Computed values

* AlN [F-43m]: PBEsol (remark: without LO-TO splitting) maximum zone-center phonon frequency (no LO-TO splitting) 649 1/cm; vs measured: AlN (F-43m): highest zone-centre phonon 646 cm⁻¹ (film, infrared spectroscopic ellipsometry)
* tetragonal BiOI [P4/nmm]: RPBE (remark: it relaxed far from the starting structure; without LO-TO splitting) maximum zone-center phonon frequency (no LO-TO splitting) 433 1/cm
* calcite-type FeBO<sub>3</sub>: r2SCAN0 (remark: without LO-TO splitting) maximum zone-center phonon frequency (no LO-TO splitting) 1271 1/cm
* chalcostibite CuSbS<sub>2</sub> [Pnma, orthorhombic]: r2SCAN0 (remark: without LO-TO splitting) maximum zone-center phonon frequency (no LO-TO splitting) 363 1/cm; vs measured: CuSbS2 (chalcostibite, Pnma): highest zone-centre phonon 335 cm⁻¹ (film, Raman)